Calculated properties

[DFT-PBEsol] HfRh3Zr2 (No. 164), (11-20) surface: WF = 3.97 eV
[the RPA on formation and cohesion (on r2SCAN's orbitals)] L21 Co2FeGe (remark: from ferromagnetic hcp Co): compound formation energy from RPA total energies = -0.147 eV per atom; vs experiment: formation enthalpy = -46 kJ/mol, or -0.12 eV per atom (give or take 0.022, at 298 K, by direct synthesis calorimetry)
[r2SCAN+rVV10] Ho2GeCl2 (P-3m1) (remark: 4f moments left out): total magnetic moment per atom = 0.00 Bohr magnetons per atom
[DFT-r2SCAN] InPd5Si (No. 123), (001) surface: surface energy per unit area = 1.38 J m⁻²
[DFT-r2SCAN] YFeAl (Imma): V/N = 18.7 Å^3/atom
[DFT-r2SCAN] KMo3Se3 (No. 176): compression modulus = 35 GPa
[the RPA on the volume (on r2SCAN's orbitals)] MgHfO3 (R-3): equilibrium volume V_0 within the random phase approximation (RPA) = 11.44 Å^3/atom
[r2SCAN+rVV10] NiTe4Zr2 (No. 8): total magnetic moment per atom = 0.00 Bohr magnetons per atom